formula, symmetry, system, method, volume [Å³ per atom], experimental value
SbAlP2, R3m, -, PBE, 26.8, -
TmMn2Al10, Cmcm, -, PBE, 15.9, -
ordered Ge0.5Si0.5O2, Cmmm, -, SevenNet-0+D3(BJ) (machine-learned potential), 8.7, -
SrPbO3, Pm-3m, -, PBEsol, 15.1, SrPbO3 (Pnma): volume 14.54 Å³/atom (diffraction)
CSn2, Imma, -, PET-OMAD-S (machine-learned potential), 20.3, -
Y2PBrCl2, Pmmm, -, PET-MAD-S 1.6 (machine-learned potential), 28.0, -
CdZn6Se3Te4, R3m, -, LDA, 25.7, -
ordered W0.8Mo0.2C, Cm, P = 10 GPa, r²SCAN, 10.2, -
Ba2RuNbO6, P4/mmm, +3% isotropic strain within the (110) plane, LDA, 13.2, -
BaCuBi, P63/mmc, P = 1 GPa, r²SCAN, 30.2, BaCuBi (P63/mmc) at ambient pressure: volume 30.43 Å³/atom (diffraction)
ZnGaS2Cl, P2/m, -, PET-OMAD-S (machine-learned potential), 19.7, -
TiPt3S6Se2, P3m1, -, GFN1-xTB (tight binding), 17.1, -
KInHf2O6, I-42m, P = 4 GPa, LAK, 12.8, -
CO2, C2/c, -, PBE, 7.2, "CO2 (Pa-3): volume 14.82 Å³/atom (150 K, diffraction)"
Tl4Ga4SSe7, Pm, -, vdW-DF-C09, 27.4, -
In2Al3PSb4, R3m, -, rSCAN, 29.7, -